Computed values

Crystal, Space group, Theory, Result, measured
tetragonal O₄RuTi, #109, r²SCAN+rVV10, net magnetization 0.00 μB/atom, -
hexagonal lutetium oxysulfide, #194, r2SCAN, net magnetization 0.00 μB/atom, -
ZrCrH8, I-4, r2SCAN, net magnetization 0.00 μB/atom, -
monoclinic Bi₃Na₃O₈, #6, r2SCAN, ρ_calc 6.89 g cm⁻³; signed distance to the hull of all other phases (positive above) 23 meV per atom; cohesive energy 3.67 eV per atom, -
scotlandite (lead sulfite), -, HSE06, calculated E_gap 4.36 eV, -
rhombohedral AcLiS₂, #166, r²SCAN+rVV10, mean atomic volume 24.7 Å³ per atom, -
KAuS2, P4/mbm, r2SCAN, ρ_calc 5.02 g cm⁻³; signed distance to the hull of all other phases (positive above) -23 meV per atom; cohesive energy 3.25 eV per atom, -
rhombohedral C₂Li₂MgO₆, #148, r²SCAN+rVV10, net magnetization 0.00 μB/atom, -
tetragonal barium fluoride, #129, r2SCAN, formation enthalpy -4.13 eV per atom, BaF2 (Fm-3m): formation enthalpy = -1208 kJ/mol (298 K)
hexagonal scandium selenite, #176, HSE06, mean atomic volume 16.6 Å³ per atom, volume = 15.68 Å³/atom (diffraction)
orthorhombic CuPRb₂, #63, HSE06, calculated direct gap Eg^dir 1.90 eV, -
MnTeO4, Cm, r2SCAN, formation enthalpy -1.42 eV per atom, -